{"formula": "PbMoO4", "sg": "P21/c", "case": "temperature: 300", "xc": "r2SCAN meta-GGA", "c-axis lattice thermal conductivity at 300 K from the Boltzmann transport equation with r2SCAN [W/mK]": 0.72, "experimental value": "PbMoO4 (I41/a): thermal conductivity = 1.5 W/(m K) (along c)"}
{"formula": "AlRhO3", "sg": "P63/mmc", "case": "temperature: 300", "xc": "r2SCAN meta-GGA", "c-axis lattice thermal conductivity at 300 K from the Boltzmann transport equation with r2SCAN [W/mK]": 39.72}
{"formula": "wurtzite MgS", "sg": "P63mc", "case": "temperature: 300", "xc": "r2SCAN meta-GGA", "c-axis lattice thermal conductivity at 300 K from the Boltzmann transport equation with r2SCAN [W/mK]": 42.14}
{"formula": "In7 Ir9 S24", "sg": "C2/m", "case": "temperature: 300", "xc": "r2SCAN+rVV10", "c-axis lattice thermal conductivity at 300 K from the Boltzmann transport equation with r2SCAN [W/mK]": 9.73}
{"formula": "Ge1 O4 Zr1", "sg": "I41/amd", "case": "temperature: 300", "xc": "r2SCAN meta-GGA", "c-axis lattice thermal conductivity at 300 K from the Boltzmann transport equation with r2SCAN [W/mK]": 15.48, "ratio of lattice thermal conductivity to coefficient of linear thermal expansion at 300 K (r2SCAN) [MW/m]": 5.25}
{"formula": "HgAl2SiSb4", "sg": "I-42m", "case": "temperature: 300", "xc": "r2SCAN meta-GGA", "c-axis lattice thermal conductivity at 300 K from the Boltzmann transport equation with r2SCAN [W/mK]": 4.60}
{"formula": "HfSnO4", "sg": "Cmmm", "case": "temperature: 300, grain: 20", "xc": "r2SCAN meta-GGA", "c-axis lattice thermal conductivity at 300 K from the Boltzmann transport equation with r2SCAN [W/mK]": 46.50}
{"formula": "B6 Ba6 La1 O18 Y1", "sg": "R-3", "case": "temperature: 300", "xc": "r2SCAN meta-GGA", "c-axis lattice thermal conductivity at 300 K from the Boltzmann transport equation with r2SCAN [W/mK]": 1.42}
{"formula": "Al1 P1", "sg": "P63mc", "case": "temperature: 300", "xc": "r2SCAN+rVV10", "c-axis lattice thermal conductivity at 300 K from the Boltzmann transport equation with r2SCAN [W/mK]": 76.20, "experimental value": "Al1 P1 (cubic, F-43m): thermal conductivity = 92 W/(m K)"}
{"formula": "Ba6 Ce1 O8", "sg": "Fm-3m", "case": "temperature: 300", "xc": "r2SCAN meta-GGA", "c-axis lattice thermal conductivity at 300 K from the Boltzmann transport equation with r2SCAN [W/mK]": 1.72}
{"formula": "cubic YOF", "sg": "F-43m", "case": "temperature: 300, grain: 20", "xc": "r2SCAN meta-GGA", "c-axis lattice thermal conductivity at 300 K from the Boltzmann transport equation with r2SCAN [W/mK]": 13.74}
{"formula": "CdSi7P2", "sg": "I-4m2", "case": "temperature: 300", "xc": "r2SCAN+rVV10", "c-axis lattice thermal conductivity at 300 K from the Boltzmann transport equation with r2SCAN [W/mK]": 9.56}
{"formula": "Pb4Sn2Sb2O13", "sg": "C2221", "case": "temperature: 300", "xc": "r2SCAN meta-GGA", "c-axis lattice thermal conductivity at 300 K from the Boltzmann transport equation with r2SCAN [W/mK]": 1.42}
{"formula": "Mo1 S2 Se2 W1", "sg": "P-6m2", "case": "temperature: 300", "xc": "r2SCAN+rVV10", "c-axis lattice thermal conductivity at 300 K from the Boltzmann transport equation with r2SCAN [W/mK]": 2.60}
{"formula": "Ir1 P4 Pt1", "sg": "P21/c", "case": "temperature: 300", "xc": "r2SCAN meta-GGA", "c-axis lattice thermal conductivity at 300 K from the Boltzmann transport equation with r2SCAN [W/mK]": 44.04}
{"formula": "CuAu-ordered GaAlN2", "sg": "P-4m2", "case": "temperature: 300, grain: 20", "xc": "r2SCAN meta-GGA", "c-axis lattice thermal conductivity at 300 K from the Boltzmann transport equation with r2SCAN [W/mK]": 118.52}
{"formula": "As1 Ga1 Ge4", "sg": "P3m1", "case": "temperature: 300", "xc": "r2SCAN+rVV10", "c-axis lattice thermal conductivity at 300 K from the Boltzmann transport equation with r2SCAN [W/mK]": 41.36, "isotope effect P = κ_pure/κ_nat − 1 on the lattice thermal conductivity at 300 K in vdW-corrected r2SCAN [%]": 8.4}
{"formula": "Ca2 Ge3 O8", "sg": "C2/m", "case": "temperature: 300", "xc": "r2SCAN meta-GGA", "c-axis lattice thermal conductivity at 300 K from the Boltzmann transport equation with r2SCAN [W/mK]": 10.10}
{"formula": "Ga1 O1", "sg": "Imm2", "case": "temperature: 300", "xc": "r2SCAN meta-GGA", "c-axis lattice thermal conductivity at 300 K from the Boltzmann transport equation with r2SCAN [W/mK]": 31.74}
{"formula": "Ag2 Cd1 Ge1 Te4", "sg": "I-4", "case": "temperature: 300", "xc": "r2SCAN meta-GGA", "c-axis lattice thermal conductivity at 300 K from the Boltzmann transport equation with r2SCAN [W/mK]": 1.12}
{"formula": "spinel MgRh2O4", "case": "temperature: 300", "xc": "r2SCAN meta-GGA", "c-axis lattice thermal conductivity at 300 K from the Boltzmann transport equation with r2SCAN [W/mK]": 55.40}
{"formula": "S2 Si1", "sg": "I4122", "case": "temperature: 300", "xc": "r2SCAN meta-GGA", "c-axis lattice thermal conductivity at 300 K from the Boltzmann transport equation with r2SCAN [W/mK]": 5.92}
{"formula": "rutile GeO2", "sg": "P42/mnm", "case": "temperature: 300, grain: 20", "xc": "r2SCAN meta-GGA", "c-axis lattice thermal conductivity at 300 K from the Boltzmann transport equation with r2SCAN [W/mK]": 62.23, "experimental value": "GeO2 (P42/mnm): thermal conductivity = 52.9 W/(m K) (film, 1100 nm, along c, 300 K, time-domain thermoreflectance)"}
{"formula": "B2 C8 Sr1", "sg": "C2/c", "case": "temperature: 300", "xc": "r2SCAN meta-GGA", "c-axis lattice thermal conductivity at 300 K from the Boltzmann transport equation with r2SCAN [W/mK]": 19.46}
{"formula": "Mg1 O12 Sc6 Si1", "sg": "R-3", "case": "temperature: 300", "xc": "r2SCAN meta-GGA", "c-axis lattice thermal conductivity at 300 K from the Boltzmann transport equation with r2SCAN [W/mK]": 16.93}
{"formula": "Be7 O8 Zn1", "sg": "P3m1", "case": "temperature: 300", "xc": "r2SCAN meta-GGA", "c-axis lattice thermal conductivity at 300 K from the Boltzmann transport equation with r2SCAN [W/mK]": 51.55}
{"formula": "tetragonal perovskite RbTaO3", "case": "temperature: 300", "xc": "r2SCAN meta-GGA", "c-axis lattice thermal conductivity at 300 K from the Boltzmann transport equation with r2SCAN [W/mK]": 4.12}
{"formula": "zincblende AlN", "case": "temperature: 300, grain: 20", "xc": "r2SCAN meta-GGA", "c-axis lattice thermal conductivity at 300 K from the Boltzmann transport equation with r2SCAN [W/mK]": 312.65, "experimental value": "AlN (P63mc): thermal conductivity = 285 W/(m K) (300 K)"}
{"formula": "Bi1 K1 Ni2 Sb2 Zr2", "sg": "P3m1", "case": "temperature: 300", "xc": "r2SCAN meta-GGA", "c-axis lattice thermal conductivity at 300 K from the Boltzmann transport equation with r2SCAN [W/mK]": 1.25}
{"formula": "sillimanite (Al2SiO5)", "case": "temperature: 300", "xc": "r2SCAN meta-GGA", "c-axis lattice thermal conductivity at 300 K from the Boltzmann transport equation with r2SCAN [W/mK]": 28.93, "experimental value": "thermal conductivity = 9.11 W/(m K) (sillimanite, 298 K)"}
{"formula": "Al2 S1 Si1", "sg": "I-42d", "case": "temperature: 300", "xc": "r2SCAN meta-GGA", "c-axis lattice thermal conductivity at 300 K from the Boltzmann transport equation with r2SCAN [W/mK]": 23.77}
{"formula": "Ge1 Si1 Te3", "sg": "P-3", "case": "temperature: 300", "xc": "r2SCAN+rVV10", "c-axis lattice thermal conductivity at 300 K from the Boltzmann transport equation with r2SCAN [W/mK]": 0.69}